* RuRh$_{3}$Co$_{2}$Al$_{6}$ (space group No. 123), neutral point defect V$_{\mathrm{Co}}$, 48 atoms per supercell: r²SCAN average outward relaxation of the first-neighbor shell around the defect -0.019 Å, largest displacement magnitude among host-lattice atoms 0.022 Å
* Sc$_{5}$S$_{2}$ (space group No. 15), (1 1 0) face, 11.0 Å thick film: GGA-PBEsol E$_{vac}$ − E$_{F}$ 3.20 eV
* Mg$_{6}$CuZn (space group No. 139), (1 0 0) face, 4.4 Å thick film: HISS (remark: doubtful: it includes the strain energy of another functional's geometry) E$_{surf}$ 0.78 J/m^2
* TaW5 (space group C2/m), (100) surface, 9.5 Å film: r²SCAN E$_{surf}$ 4.33 J/m^2
* Cu$_{2}$ZrTe$_{3}$ (space group No. 12), (0 0 1) face, 7.1 Å thick film: GGA-PBEsol E$_{surf}$ 0.40 J/m^2
* Zr4Co3Rh3Ni6 (space group Fmmm): PET-OMat-S (machine-learned potential) S-wave velocity of the polycrystalline material 3.078 km/s, Debye characteristic temperature from elastic data 426.8 K
* Cs$_{2}$MoOCl$_{5}$ (space group No. 107), (1 0 0) face, 7.2 Å thick film: LDA maximum local spin moment 0.782 μB
* Ti6Fe2CoIr3 (space group I4mm): r²SCAN density of electronic states g(E) within roughly 0.4 eV on either side of the Fermi level 0.613 states/eV per atom, near-E$_{F}$ spin polarization 35.48 %, maximum local spin moment 1.795 μB
* MgAu2Bi (space group P4/mmm), (110) surface, 4.8 Å film: HSE (remark: doubtful: it includes the strain energy of another functional's geometry) E$_{surf}$ 0.59 J/m^2
* TiPdNiSn (space group No. 216), neutral point defect V$_{\mathrm{Pd}}$, 32-atom supercell, referenced to the pure elements: LDA (remark: doubtful: it includes the strain energy of another functional's geometry) formation energy 1.16 eV
* KAgF$_{5}$, (100) film, ≈13-Å-thick layer with the outermost F substituted by Br, indices in the ordered crystal's lattice basis: HSE density of electronic states g(E) within roughly 0.2 eV on either side of the Fermi level 0.234 states/eV per atom
* In$_{6}$Al$_{7}$ (space group No. 166), (10-11) face, 14.3 Å thick film: GGA-PBEsol E$_{surf}$ 0.72 J/m^2
* TiIrSi (space group P31m), W substituting for Ti, 1 in 9: r²SCAN lattice constant a 6.393 Å, lattice constant c 3.626 Å, average distance from the dopant site to its 15 nearest neighbors 2.935 Å, volumetric strain based on volume per atom -0.659 %
* YAu$_{4}$ (space group No. 12): r²SCAN+SOC density of electronic states g(E) within roughly 0.2 eV on either side of the Fermi level 0.270 states/eV per atom
* Co$_{2}$Ni$_{2}$Si$_{3}$Ge$_{5}$ (space group No. 8), neutral point defect Ge$_{\mathrm{Si}}$ (site 2 of 3), 36 atoms per supercell: r²SCAN average outward relaxation of the first-neighbor shell around the defect 0.026 Å, largest displacement magnitude among host-lattice atoms 0.102 Å
* TaNb$_{2}$VC$_{2}$ (space group No. 156), (11-20) face, 7.7 Å thick film: HSE (remark: doubtful: it includes the strain energy of another functional's geometry) E$_{surf}$ 3.40 J/m^2
* WMo2VS8 (space group P3m1): OFR2 density of electronic states g(E) within roughly 0.4 eV on either side of the Fermi level 0.120 states/eV per atom, near-E$_{F}$ spin polarization -44.97 %, maximum local spin moment 0.941 μB
* WIrRhAl (space group No. 139): r²SCAN density of electronic states g(E) within roughly 0.4 eV on either side of the Fermi level 0.292 states/eV per atom, Hill shear modulus 168.9 GPa, aggregate Young's modulus Y (VRH) 422.4 GPa, energy of mixing ΔE$_{mix}$ (reference states: WRh$_{2}$Al and WIr$_{2}$Al, both in space group P4/mmm) -9.265 meV per atom, Poisson's ratio (Hill) 0.250, longitudinal wave velocity of the polycrystalline aggregate 5.818 km/s
* HfSc$_{8}$Ge$_{3}$N$_{3}$ (space group No. 8), dopants on mutually distant sites: r²SCAN minimum distance between the two hafnium atoms 5.457 Å
* tetragonal Pt$_{2}$Si, point defect Mn$_{\mathrm{Si}}$, sublattice concentration 1/8: r²SCAN-L (remark: doubtful: the cell's symmetry or starting geometry may have kept it from a lower structure) density of electronic states g(E) within roughly 0.4 eV on either side of the Fermi level 0.373 states/eV per atom
* Pt$_{3}$Pd$_{7}$ (space group No. 2), point defect Ag$_{\mathrm{Pd}}$ (site 1 of 4), sublattice concentration 1/21: r²SCAN substitutional energy 0.02 eV
* IrF3 (space group R-3c), (11-20) surface, 9.9 Å film: r²SCAN+SOC (remark: doubtful: it includes the strain energy of another functional's geometry) E$_{surf}$ 1.35 J/m^2
* Co$_{2}$N (space group No. 60), neutral point defect V$_{\mathrm{N}}$, 24-atom supercell, N-rich conditions: PET-OMat-S (machine-learned potential) formation energy 0.72 eV
* Pt$_{2}$Pd$_{7}$ (space group No. 189), (10-10) face, 19.7 Å thick film: HSE (remark: doubtful: it includes the strain energy of another functional's geometry) E$_{surf}$ 1.41 J/m^2
* SnGe5 (space group P21/m), (010) surface, 4.1 Å film, hydrogen-capped: vdW-DF2 valence band maximum below the vacuum level 5.21 eV
* Hf$_{3}$ZrSe$_{7}$Te (space group No. 156): HSEsol density of electronic states g(E) within roughly 0.4 eV on either side of the Fermi level 0.127 states/eV per atom
* ZnGaNO (space group No. 26), (0 1 0) face, 5.6 Å thick film: HLE17 valence band maximum below the vacuum level 6.79 eV
* Sr$_{2}$V$_{2}$O$_{7}$ (space group No. 12), (1 1 0) face, 5.9 Å thick film: r²SCAN theoretical band-gap energy 3.66 eV [measured: bulk Sr2V2O7 (P-1): band gap = 2.97 eV (powder, UV-visible absorption edge)]
* Pt3In2 (space group P63/mmc), Ga substituting for In (site 2 of 3), 1 in 16: r²SCAN+SOC density of electronic states g(E) within roughly 0.4 eV on either side of the Fermi level 0.239 states/eV per atom
* rutile TiO$_{2}$: HSE theoretical largest energy gap near the Fermi level 3.432 eV, theoretical energy of the lowest unoccupied state relative to the highest occupied state 3.432 eV [measured: band gap = 3.0 eV (rutile)]
* In$_{5}$Ga$_{2}$As$_{2}$Sb$_{5}$ (space group No. 8), point defect Mg$_{\mathrm{In}}$ (site 3 of 5), sublattice concentration 1/15: r²SCAN lattice constant a 7.698 Å, lattice constant b 4.443 Å, lattice constant c 25.79 Å, average distance from the dopant site to its 4 nearest neighbors 2.760 Å, volumetric strain based on volume per atom -0.393 %
* Y$_{3}$CuAl$_{3}$Si$_{2}$ (space group No. 189), (10-10) face, 5.9 Å thick film: PET-OMAD-S (machine-learned potential) E$_{surf}$ 1.34 J/m^2